Computed values

Hf2Ti2C3O (space group R-3m), at 15 GPa | PET-OMAD-S (machine-learned potential) | atomic volume 10.4 Å^3/atom
SnV (space group P213, #198) | r²SCAN | compression modulus 132 GPa
MgNi2Zr (space group P42/mmc, #131) | EAM (force field) | atomic volume 16.3 Å^3/atom
Cs2Ca2AsSb (space group P4mm) | M06-2X | computed band gap E_g 3.91 eV
RbNaBa2P2 (space group P-4m2) | GGA-PBEsol | frequency of the lowest Γ-point optical mode (negative values denote imaginary frequencies) 51.45 cm^-1
Rb2SCl4Br2 (space group I4/mmm) | GGA-PBEsol | elastic stiffness c13 10.50 GPa | elastic stiffness c33 20.29 GPa | elastic stiffness c44 9.79 GPa | Poisson's ratio ν_H in the Hill approximation 0.263 | longitudinal wave velocity of the polycrystalline aggregate 2.711 km s⁻¹ | speed of sound (shear waves, polycrystal) 1.537 km s⁻¹
monoclinic Ba2BiO6Ta | SCAN | atomic volume 15.7 Å^3/atom
MoO12W3 (space group I4mm, #107) | TASK | median optical excitation energy 5.469 eV
BaPt2Si (space group P63/mmc, #194) | HISS | atomic volume 22.7 Å^3/atom
BiCoCu (space group F-43m, #216) | PET-OMat-S (machine-learned potential) (remark: without LO-TO splitting) | highest optical phonon frequency at Γ 177 cm^-1
IrMo2O8W (space group P2/m, #10) | PET-MAD-S 1.6 (machine-learned potential) (remark: without LO-TO splitting) | highest optical phonon frequency at Γ 738 cm^-1
fct CoPt, parallel spins | PBEsol+SOC | density of states N(E) averaged over approximately E_F ± 0.4 eV 1.218 states/eV per atom | largest local magnetic moment (spin contribution) 1.786 Bohr magnetons | largest absolute orbital contribution to an atom's magnetic moment 0.080 Bohr magnetons; vs experiment: CoPt (P4/mmm): ordered moment = 1.7 μB (for Co, on a powder)
alpha-O2Pb, under uniaxial strain of -1.6% in the [100] direction | MACE-MPA-0 (machine-learned potential) | strain-induced change in total energy 0.849 meV/atom | uniaxial tensile stress (negative in compression) -1.150 GPa
Cd2SSnTe2 (space group Imm2, #44) | r²SCAN | formation energy per atom -0.40 eV atom⁻¹
Bi4Cd5Sr (space group P-3m1, #164), under uniaxial strain of -1% in the [11-20] direction | r²SCAN | avg. transverse strain ε_T 0.384 %
Zr5Pt3 (space group P-4m2) | PET-MAD-S 1.6 (machine-learned potential) | frequency of the lowest Γ-point optical mode (negative values denote imaginary frequencies) 58.28 cm^-1
HgMoO4 (space group P2/c, #13) | GGA-PBEsol | E_onset (α = 10 μm⁻¹) 2.399 eV | index of refraction at 589 nm 3.300 | extinction coefficient κ (λ = 589 nm) 0.183 | index of refraction at 193 nm 1.750 | extinction coefficient κ (λ = 193 nm) 1.075
Pt2S2SeTe (space group P1, #1), ordered P1 structure with 58% unlike-atom pairs | LDA (remark: doubtful: it includes the strain energy of another functional's geometry) | relative energy taking the Cm atomic ordering with 46% unlike-species pairs as zero -2.326 meV/atom
InAlN2 (space group P-4m2), at 2 GPa | r²SCAN | atomic volume 12.6 Å^3/atom
Y6CAs2S3 (space group C2/m) | SG4 | atomic volume 20.9 Å^3/atom
AuC6F5 (space group Cmcm, #63) | r²SCAN+D3(BJ) | atomic volume 12.8 Å^3/atom
NiSiV (space group Pnma, #62) | r²SCAN | compression modulus 214 GPa
Si2SnZr5 (space group I4/mcm, #140) | PET-OMat-S (machine-learned potential) | atomic volume 20.5 Å^3/atom
Si3Sn5 (space group P-4m2, #115) | GFN1-xTB (tight binding) | atomic volume 28.8 Å^3/atom
Co2NbRu4Ti (space group Pmm2, #25) | SevenNet-0 (machine-learned potential) | formation energy per atom -0.17 eV atom⁻¹
Co4GeSc2Sn (space group P4/nmm, #129), with the lattice vectors of Sc2Ir4SnGe | r²SCAN | elastic stiffness c33 108.8 GPa | elastic stiffness c44 47.56 GPa | Poisson's ratio ν_H in the Hill approximation 0.223 | longitudinal wave velocity of the polycrystalline aggregate 4.646 km s⁻¹ | speed of sound (shear waves, polycrystal) 2.774 km s⁻¹ | Debye characteristic temperature from elastic data 364.1 K
F6K2LiRh (space group Fm-3m, #225) | rSCAN | formation energy per atom -2.64 eV atom⁻¹
TaFe4Hg (space group F-43m) | HSE | computed band gap E_g 0.00 eV
C3Hf2Mo2 (space group R-3m, #166) | r²SCAN | density of states N(E) averaged over approximately E_F ± 0.2 eV 0.509 states/eV per atom
Co7Cr3 (space group C2/m, #12) | GGA-PBEsol | formation energy per atom 0.02 eV atom⁻¹
AsP3Sc8Te4 (space group R-3m, #166), with the lattice vectors of Sc8AsP3Se4 | HSE | density of states N(E) averaged over approximately E_F ± 0.4 eV 0.304 states/eV per atom
Ge2Hf3 (space group P4/mbm, #127), under biaxial strain of -1.2% in the (001) plane | HSE | density of states N(E) averaged over approximately E_F ± 0.2 eV 0.460 states/eV per atom | strain-induced change in total energy 5.355 meV/atom | half-trace of the in-plane stress tensor (compression negative) -3.827 GPa